Calculated properties

* β-manganese monosulfide: r2SCAN+rVV10 lattice constant a 5.515 Å [expt.: a = 5.606 Å (β, B3)]
* rock-salt lanthanum monoselenide: revPBE lattice constant a 6.144 Å [expt.: a = 6.066 Å (NaCl type)]
* SrSeO$_{4}$ (strontium selenate) in P2$_{1}$/c, no. 14: r2SCAN+D3 lattice constant a 6.839 Å, lattice constant b 7.320 Å, lattice constant c 8.633 Å, cell angle β 127.15 degrees [expt.: b = 7.34 Å (single crystal, single-crystal X-ray diffraction, on the paper's own axes)]
* cubic Laves phase Co$_{2}$Hf: r2SCAN+rVV10 lattice constant a 6.866 Å [expt.: a = 6.896 Å (C15, 298 K)]
* Heusler GaHfNi$_{2}$: AM05 lattice constant a 5.994 Å [expt.: a = 6.045 Å (diffraction)]
* α-quartz-type gallium orthoarsenate: optB86b-vdW lattice constant a 4.970 Å, lattice constant c 11.506 Å [expt.: a = 4.997, c = 11.386 Å (experimental value quoted from Cambon et al.)]
* Ga$_{2}$S$_{5}$Sn$_{2}$ in Pna2$_{1}$, no. 33: r2SCANh lattice constant a 12.542 Å, lattice constant b 6.322 Å, lattice constant c 10.976 Å [expt.: a = 12.41, b = 6.22, c = 10.88 Å (diffraction, on the paper's own axes)]
* CaTa4O11 in P6322: HSE06 lattice constant a 6.213 Å, lattice constant c 12.270 Å [expt.: a = 6.213, c = 12.265 Å (powder, Guinier X-ray diffraction)]
* rock-salt strontium sulphide in Fm-3m, no. 225: optB88-vdW lattice constant a 6.022 Å [expt.: a = 6.02 Å (298 K)]
* layered perovskite lanthanum dititanate in P2$_{1}$, no. 4: vdW-DF-cx lattice constant a 7.771 Å, lattice constant b 5.525 Å, lattice constant c 12.982 Å, cell angle β 98.64 degrees [expt.: a = 7.809, b = 5.546, c = 13.014 Å (powder diffraction, on the paper's own axes)]
* BiSbTeSe2 in R3m: revPBE+D3 lattice constant a 4.138 Å, lattice constant c 28.536 Å [expt.: a = 4.16, c = 29.41 Å (powder XRD of crushed crystals)]
* cubic calcium zirconium oxide: revPBE+D3 lattice constant a 4.116 Å [expt.: a = 4.02 Å (diffraction)]
* C15 ErPt$_{2}$: PBEsol lattice constant a 7.555 Å [expt.: a = 7.575 Å (diffraction)]
* Ag$_{5}$IO$_{6}$ (silver orthoperiodate) in R-3c, no. 167: revTPSS lattice constant a 5.809 Å, lattice constant c 33.074 Å [expt.: a = 5.937, c = 32.147 Å (diffraction)]
* AgTe$_{2}$Tl in I-4m2, no. 119: rev-vdW-DF2 lattice constant a 3.515 Å, lattice constant c 18.967 Å [expt.: a = 3.92, c = 15.22 Å (diffraction)]
* delta′-Al$_{3}$Li in Pm-3m, no. 221: r2SCAN+D3 lattice constant a 3.972 Å [expt.: a = 4.01 Å (δ' (L12))]
* Cs$_{2}$Ge$_{3}$Se$_{8}$Zn in P2$_{1}$2$_{1}$2$_{1}$, no. 19: r2SCAN0 lattice constant a 7.618 Å, lattice constant b 13.150 Å, lattice constant c 17.722 Å [expt.: a = 7.576, b = 12.619, c = 17.654 Å (293 K, diffraction, on the paper's own axes)]
* theta-CuAl2 in I4/mcm: BEEF-vdW lattice constant a 6.092 Å, lattice constant c 4.843 Å [expt.: a = 6.06, c = 4.876 Å (powder XRD)]
* galenobismutite (Bi$_{2}$PbS$_{4}$): SCAN (remark: it relaxed far from the starting structure) lattice constant a 12.190 Å, lattice constant b 4.047 Å, lattice constant c 14.765 Å [expt.: a = 11.802, b = 4.076, c = 14.569 Å (diffraction, on the paper's own axes)]
* KSbSe$_{2}$ in P-1, no. 2: optB88-vdW lattice constant a 6.467 Å, lattice constant b 6.452 Å, lattice constant c 12.526 Å, cell angle α 99.00 degrees, cell angle β 98.69 degrees, cell angle γ 102.57 degrees
* chalcopyrite CuInS2 in I-42d: LAK lattice constant a 5.614 Å, lattice constant c 11.332 Å [expt.: a = 5.528, c = 11.08 Å (chalcopyrite, 298 K)]
* xenotime erbium orthophosphate: LAK lattice constant a 6.861 Å, lattice constant c 6.007 Å [expt.: a = 6.863, c = 6.007 Å (zircon)]
* CrS in C2/c: HSE06+D3 (remark: D3 may have made this false) lattice constant a 3.778 Å, lattice constant b 5.806 Å, lattice constant c 5.994 Å, cell angle β 100.92 degrees
* EuK$_{2}$Se$_{5}$Si in P2$_{1}$/c, no. 14: LAK lattice constant a 11.869 Å, lattice constant b 9.967 Å, lattice constant c 8.987 Å, cell angle β 91.16 degrees